{"compound": "intermetallic AuCu₄Al₅", "space_group": "C2/m", "method": "LDA", "remark": "doubtful: it includes the strain energy of another functional's geometry", "formation energy from the elements [eV/atom]": -0.28}
{"compound": "Zr3Al3C5", "space_group": "P63/mmc", "system": "at 4.5 GPa", "method": "PBEsol", "V/N [A^3/atom]": 11.8}
{"compound": "In2GeSiO7", "space_group": "Cm", "system": "+1.5% biaxial strain in the (100) plane", "method": "PBEsol+D3(BJ)", "theoretical smallest valence-to-conduction band gap at the same k-point [eV]": 2.062}
{"compound": "cubic perovskite SrTiO₃", "method": "PBEsol", "V/N [A^3/atom]": 11.8, "experimental value": "volume = 11.85 Å³/atom (diffraction)"}